Ni2PbO4 [Fd-3m, No. 227] was studied in DFT (r2SCAN) (remark: without LO-TO splitting), where its highest phonon wavenumber at q = 0 (without LO–TO splitting) equals 568 cm-1. rock salt zirconium carbide [Fm-3m, No. 225] was studied in DFT (r2SCAN) (remark: without LO-TO splitting), where its highest phonon wavenumber at q = 0 (without LO–TO splitting) equals 406 cm-1. When ZrC (Fm-3m) is measured, the zone-centre TO phonon is 13 THz (zone-centre optical mode, TO and LO not distinguished). Hf2CSi [P6_3/mmc, No. 194] was studied in PET-OMAD-S (machine-learned potential) (remark: without LO-TO splitting), where its highest phonon wavenumber at q = 0 (without LO–TO splitting) equals 588 cm-1. ordered Cd0.5Hg0.5S0.5Se0.5 [P3m1, No. 156] was studied in PET-OMat-S (machine-learned potential) (remark: without LO-TO splitting), where its highest phonon wavenumber at q = 0 (without LO–TO splitting) equals 266 cm-1. Within DFT (PBEsol), KSnH [P2_1/m, No. 11] (remark: without LO-TO splitting) is found to have a highest phonon wavenumber at q = 0 (without LO–TO splitting) of 1464 cm-1. Within hybrid DFT (HSE06), fluorite-type cobalt disilicide [Fm-3m, No. 225] (sheared by +4.5% between the [110] and [001] axes) (remark: without LO-TO splitting) is found to have a highest phonon wavenumber at q = 0 (without LO–TO splitting) of 362 cm-1. Within DFT (PBEsol), c-boron nitride (+2% uniaxial deformation along [001], cell otherwise fixed) (remark: without LO-TO splitting) is found to have a highest phonon wavenumber at q = 0 (without LO–TO splitting) of 1026 cm-1. Measurements on unstrained BN (zinc blende, F-43m) find a highest zone-centre phonon of 1055 cm⁻¹ (UV Raman). Within hybrid DFT (HSE06), ordered AgIn0.5Al0.5OSe [P1, No. 1] (remark: without LO-TO splitting) is found to have a highest phonon wavenumber at q = 0 (without LO–TO splitting) of 776 cm-1. Fr2LuAgBr6 [Fm-3m, No. 225] was studied in PET-MAD-S 1.6 (machine-learned potential) (remark: without LO-TO splitting), where its highest phonon wavenumber at q = 0 (without LO–TO splitting) equals 176 cm-1. Na2ScO6Br [R-3, No. 148] (lattice fixed to that of Na2ScO6I) was studied in MACE-MPA-0 (machine-learned potential) (remark: without LO-TO splitting), where its highest phonon wavenumber at q = 0 (without LO–TO splitting) equals 624 cm-1. Within DFT (r2SCAN), Pb3CdSnS5 [R3m] (remark: without LO-TO splitting) is found to have a highest phonon wavenumber at q = 0 (without LO–TO splitting) of 247 cm-1. BaPdSn2 [R-3m, No. 166] was studied in DFT (r2SCAN) (remark: without LO-TO splitting), where its highest phonon wavenumber at q = 0 (without LO–TO splitting) equals 155 cm-1. Within DFT (PBEsol), Cu2Co2PtNi [P4/mmm, No. 123] (-0.5% (001) biaxial strain) (remark: without LO-TO splitting) is found to have a highest phonon wavenumber at q = 0 (without LO–TO splitting) of 281 cm-1. Cd3ZnO4 [P-43m] (+1% biaxial strain in the (110) plane) was studied in WC (remark: without LO-TO splitting), where its highest phonon wavenumber at q = 0 (without LO–TO splitting) equals 504 cm-1. Within DFT (r2SCAN), Fr5CuO2Te [P4/mmm, No. 123] (remark: without LO-TO splitting) is found to have a highest phonon wavenumber at q = 0 (without LO–TO splitting) of 605 cm-1. ordered In0.8Ga0.2P0.8As0.2 [I-4m2, No. 119] (at 1 gigapascals) was studied in GFN1-xTB (tight binding) (remark: without LO-TO splitting), where its highest phonon wavenumber at q = 0 (without LO–TO splitting) equals 370 cm-1. Within DFT (PBEsol), zinc blende cadmium selenide [F-43m, No. 216] (-2% (110) biaxial strain) (remark: without LO-TO splitting) is found to have a highest phonon wavenumber at q = 0 (without LO–TO splitting) of 173 cm-1. Experiment gives unstrained CdSe (zincblende, F-43m) a zone-centre TO phonon of 169 cm⁻¹ (300 K). Within PET-OMAD-S (machine-learned potential), CaNiC2 [Amm2] (remark: without LO-TO splitting) is found to have a highest phonon wavenumber at q = 0 (without LO–TO splitting) of 1484 cm-1. Within PET-OMat-S (machine-learned potential), TiSiC2 [P3m1, No. 156] (remark: without LO-TO splitting) is found to have a highest phonon wavenumber at q = 0 (without LO–TO splitting) of 727 cm-1. Ce2AuZnSi2 [P-6m2, No. 187] was studied in SevenNet-0 (machine-learned potential) (remark: without LO-TO splitting), where its highest phonon wavenumber at q = 0 (without LO–TO splitting) equals 316 cm-1. Within PET-OMAD-S (machine-learned potential), Mo2WAl [P4/mmm] (remark: without LO-TO splitting) is found to have a highest phonon wavenumber at q = 0 (without LO–TO splitting) of 329 cm-1. Within DFT (PBEsol), AgScSnO4 [I-4, No. 82] (remark: without LO-TO splitting) is found to have a highest phonon wavenumber at q = 0 (without LO–TO splitting) of 729 cm-1. Within PET-OMAD-S (machine-learned potential), ZnAl2SnAs4 [I-42m, No. 121] (remark: without LO-TO splitting) is found to have a highest phonon wavenumber at q = 0 (without LO–TO splitting) of 351 cm-1. Within DFT (r2SCAN), potassium cyanide [Pmmn, No. 59] (remark: without LO-TO splitting) is found to have a highest phonon wavenumber at q = 0 (without LO–TO splitting) of 2144 cm-1. Within rVV10, Bi4S3 [R-3m, No. 166] (remark: without LO-TO splitting) is found to have a highest phonon wavenumber at q = 0 (without LO–TO splitting) of 233 cm-1. ordered GeS0.5Se1.5 [Cm, No. 8] (-2.4% (001) biaxial strain) was studied in rVV10 (remark: without LO-TO splitting), where its highest phonon wavenumber at q = 0 (without LO–TO splitting) equals 381 cm-1. Within SevenNet-0 (machine-learned potential), Hf2ZrCu [P4/mmm, No. 123] (remark: without LO-TO splitting) is found to have a highest phonon wavenumber at q = 0 (without LO–TO splitting) of 137 cm-1. BaAg2O2 [I4_1/amd, No. 141] was studied in hybrid DFT (HSE06) (remark: without LO-TO splitting), where its highest phonon wavenumber at q = 0 (without LO–TO splitting) equals 518 cm-1. Within PET-OMAD-S (machine-learned potential), ordered PtCd0.5Zn0.5 [Pmmm, No. 47] (remark: without LO-TO splitting) is found to have a highest phonon wavenumber at q = 0 (without LO–TO splitting) of 186 cm-1. KBaSb [P6_3/mmc, No. 194] was studied in PET-OMat-S (machine-learned potential) (remark: without LO-TO splitting), where its highest phonon wavenumber at q = 0 (without LO–TO splitting) equals 168 cm-1. RhTeS2 [C2/m, No. 12] (+0.8% (001) biaxial strain) was studied in DFT (r2SCAN) (remark: without LO-TO splitting), where its highest phonon wavenumber at q = 0 (without LO–TO splitting) equals 357 cm-1. ordered SnS0.25Se0.75 [Pmmm, No. 47] was studied in DFT (r2SCAN) (remark: without LO-TO splitting), where its highest phonon wavenumber at q = 0 (without LO–TO splitting) equals 170 cm-1.